First-principles data

defect chalcopyrite CdAl2Te4 (space group I-4) by r²SCAN -> magnetic moment per atom 0.00 μB/atom
MgTi5N6 (space group C2/m), (021) surface, sites: 1 by RPA, on RPBE's structures -> E_ads^RPA(CO) -1.04 eV
P2 Sr1 (space group #14) by r²SCAN -> mean atomic volume 24.5 Å^3/atom
CoSbS (space group P213) by r2SCAN+rVV10 -> mean atomic volume 16.3 Å^3/atom; vs measured: CoSbS (Pmn21): volume = 17.15 Å³/atom (diffraction)
O8 Sn1 Te3 (space group #206) by r²SCAN -> mean atomic volume 14.9 Å^3/atom; vs measured: volume = 14.42 Å³/atom (diffraction)
As2 Br2 Cd3 Hg1 (space group #51) by HSE -> calculated minimum direct band gap 1.78 eV, bandgap calculated with spin–orbit coupling (SOC) 1.78 eV
LaSb3O9 (space group Cmcm) by r²SCAN -> single-particle level of the hole polaron measured from the VBM 1.56 eV, self-trapping energy for holes 0.431 eV
Fe5Ni6Ge (space group Immm), (123) surface by r²SCAN (remark: on (123), next to Fe and Ni) -> energy of dissociatively adsorbed CH4 with adjacent fragments, using the r²SCAN functional -0.25 eV
O3 Pb1 Zr1 (space group #87) by r²SCAN -> magnetic moment per atom 0.00 μB/atom
Ni1 O2 Zn1 (space group #166), neutral oxygen-site vacancy, O-rich by r2SCAN+U -> defect formation energy 4.80 eV
(100) Bi2 K1 Sr1 surface (space group #12) by r²SCAN -> vacuum work function 2.23 eV
Au2 O4 Sr1 (space group #88) by r2SCAN+rVV10 -> bulk modulus 115 GPa